compound & space group & case & method & result & experimental value \\
\hline
rhombohedral Ga₂InAlO₆ & R3 & - & MACE-MPA-0+D3(BJ) (machine-learned potential) & stiffness matrix element C44 78.48 GPa & - \\
MnPtGe & P63/mmc & - & PET-OMat-S (machine-learned potential) & stiffness matrix element C44 23.69 GPa; ν_VRH 0.370; polycrystalline longitudinal elastic wave velocity vl 3.584 km/s; shear sound speed (polycrystalline) 1.626 km/s; θD^el 219.4 K & - \\
Cd3F2Br4 & I4/mmm & - & SevenNet-0 (machine-learned potential) & stiffness matrix element C44 2.67 GPa & - \\
wurtzite ZnTe & - & - & Stillinger-Weber (force field) & stiffness matrix element C44 18.49 GPa; ν_VRH 0.327; polycrystalline longitudinal elastic wave velocity vl 3.719 km/s; shear sound speed (polycrystalline) 1.888 km/s; θD^el 206.5 K & ZnTe (F-43m): Poisson's ratio = 0.31, longitudinal speed of sound = 3.8 km/s (298 K); ZnTe (phase not stated): Debye temperature = 220 K (calorimetric, T to 0 limit, from fit to heat capacity data) \\
Rh2P & Fm-3m & - & PBEsol & stiffness matrix element C44 55.63 GPa; ν_VRH 0.333; polycrystalline longitudinal elastic wave velocity vl 6.342 km/s; shear sound speed (polycrystalline) 3.176 km/s; θD^el 443.0 K & - \\
CsCl-type AgCd & - & - & r2SCAN+rVV10 & stiffness matrix element C44 58.19 GPa; ν_VRH 0.391 & - \\
rhombohedral BAlAsSb & R3m & - & SevenNet-l3i5 (machine-learned potential) & stiffness matrix element C44 27.44 GPa & - \\
trigonal TiSiC₂ & P3m1 & - & PET-OMAD-S (machine-learned potential) & stiffness matrix element C44 45.76 GPa; ν_VRH 0.312; polycrystalline longitudinal elastic wave velocity vl 8.912 km/s; shear sound speed (polycrystalline) 4.655 km/s; θD^el 685.0 K & - \\
hexagonal close-packed Al & - & initially HCP & EAM (force field) & stiffness matrix element C44 24.95 GPa; ΔE relative to P63/mmc 6.08 meV atom⁻¹; ν_VRH 0.330; polycrystalline longitudinal elastic wave velocity vl 6.831 km/s; shear sound speed (polycrystalline) 3.440 km/s; θD^el 448.6 K & Al (Fm-3m): Poisson's ratio = 0.33 (>99.5% pure), transverse speed of sound = 3.1 km/s (torsion wave in bar); Al (phase not stated): longitudinal speed of sound = 6.42 km/s (298 K, orientation average), Debye temperature = 418 K (1 to 20 K, calorimetric) \\
tetragonal GaKSe₂ & I4̄2d & - & PBE & stiffness matrix element C44 13.45 GPa & - \\
trigonal Al₉Cu₂Ni₂Ti₂ & P3m1 & - & PET-OMat-S (machine-learned potential) & stiffness matrix element C44 58.69 GPa; ν_VRH 0.277; polycrystalline longitudinal elastic wave velocity vl 6.531 km/s; shear sound speed (polycrystalline) 3.626 km/s; θD^el 480.6 K & - \\
tetragonal TiCrCN & P4/mmm & - & MACE-MPA-0 (machine-learned potential) & stiffness matrix element C44 123.0 GPa; ν_VRH 0.253; polycrystalline longitudinal elastic wave velocity vl 8.739 km/s; shear sound speed (polycrystalline) 5.024 km/s; θD^el 804.9 K & - \\
Zr2TiSiO8 & I-4m2 & - & MACE-MPA-0 (machine-learned potential) & stiffness matrix element C44 53.66 GPa; ν_VRH 0.337; polycrystalline longitudinal elastic wave velocity vl 8.082 km/s; shear sound speed (polycrystalline) 4.012 km/s; θD^el 584.4 K & - \\
rock-salt VC & Fm-3m & - & LDA & stiffness matrix element C44 214.4 GPa; ν_VRH 0.216; polycrystalline longitudinal elastic wave velocity vl 10.53 km/s; shear sound speed (polycrystalline) 6.340 km/s; θD^el 1021 K & Poisson's ratio = 0.22 (cubic) \\
tetragonal ordered Ta₀.₅Nb₀.₅Ru₃ & P4/mmm & - & PET-OMat-S (machine-learned potential) & stiffness matrix element C44 154.4 GPa & - \\
trigonal BiNaSeTe & P3m1 & - & PET-OMat-S (machine-learned potential) & stiffness matrix element C44 9.48 GPa & - \\
tetragonal Nb₃SnPb₂O₉ & P4/mmm & - & MACE-MPA-0 (machine-learned potential) & stiffness matrix element C44 35.40 GPa; ν_VRH 0.381; polycrystalline longitudinal elastic wave velocity vl 5.728 km/s; shear sound speed (polycrystalline) 2.508 km/s; θD^el 350.3 K & - \\
cubic PdNi₇ & Fm3̄m & - & PBEsol & stiffness matrix element C44 138.1 GPa; maximum local spin moment 0.742 μB; ν_VRH 0.303; polycrystalline longitudinal elastic wave velocity vl 6.033 km/s; shear sound speed (polycrystalline) 3.207 km/s; θD^el 479.9 K & - \\
tetragonal MgZr & P4/mmm & lattice parameters set to PdMg values & WC & stiffness matrix element C44 115.1 GPa & - \\
tetragonal ordered KBr₀.₅I₀.₅ & P4/mmm & - & PET-MAD-S 1.6+D3(BJ) (machine-learned potential) & stiffness matrix element C44 3.14 GPa & - \\
Rh & - & - & LDA & stiffness matrix element C44 219.9 GPa & C44 = 184 GPa (fcc, 300 K) \\
InGa3Se3S & P3m1 & - & PET-OMat-S+D3(BJ) (machine-learned potential) & stiffness matrix element C44 10.95 GPa & - \\
tetragonal NbAs & I4₁md & - & PET-MAD-S 1.6 (machine-learned potential) & stiffness matrix element C44 91.50 GPa; ν_VRH 0.266; polycrystalline longitudinal elastic wave velocity vl 5.822 km/s; shear sound speed (polycrystalline) 3.289 km/s; θD^el 419.1 K & Debye temperature = 450 K (Weyl semimetal phase, single crystal, calorimetric, thermal relaxation calorimetry) \\
hexagonal Ca₃BPO₃ & P6₃/mmc & - & SevenNet-0 (machine-learned potential) & stiffness matrix element C44 31.13 GPa; ν_VRH 0.243; polycrystalline longitudinal elastic wave velocity vl 6.373 km/s; shear sound speed (polycrystalline) 3.711 km/s; θD^el 479.1 K & - \\
rock-salt SnSb & Fm-3m & - & r2SCAN+D3(BJ) & stiffness matrix element C44 19.74 GPa & - \\
tetragonal Al₂Ru & I4/mmm & - & PBEsol & stiffness matrix element C44 172.8 GPa; ν_VRH 0.213; polycrystalline longitudinal elastic wave velocity vl 7.449 km/s; shear sound speed (polycrystalline) 4.499 km/s; θD^el 619.1 K & Al2Ru (orthorhombic TiSi2 type, Fddd): Debye temperature = 520 K (ceramic, from elastic constants, ultrasonic pulse echo) \\
rhombohedral ZnGeN₂ & R3m & - & PBE & stiffness matrix element C44 67.26 GPa & - \\
rhombohedral NbZrO₄ & R3̄m & - & MACE-MPA-0 (machine-learned potential) & stiffness matrix element C44 139.8 GPa; ν_VRH 0.355; polycrystalline longitudinal elastic wave velocity vl 7.704 km/s; shear sound speed (polycrystalline) 3.652 km/s; θD^el 550.1 K & - \\
rhombohedral Cu₂RhPt & R3m & - & SevenNet-l3i5 (machine-learned potential) & stiffness matrix element C44 49.40 GPa; ν_VRH 0.359; polycrystalline longitudinal elastic wave velocity vl 4.621 km/s; shear sound speed (polycrystalline) 2.167 km/s; θD^el 303.8 K & - \\
trigonal ordered Hg₀.₅Zn₀.₅S & P3m1 & - & Stillinger-Weber (force field) & stiffness matrix element C44 22.94 GPa & - \\
Rb5AuSb2 & R-3m & - & MACE-MPA-0 (machine-learned potential) & stiffness matrix element C44 1.34 GPa; ν_VRH 0.373 & - \\
trigonal Ga₂CO & P3m1 & - & SevenNet-l3i5 (machine-learned potential) & stiffness matrix element C44 51.03 GPa; ν_VRH 0.324; polycrystalline longitudinal elastic wave velocity vl 6.152 km/s; shear sound speed (polycrystalline) 3.142 km/s; θD^el 447.8 K & - \\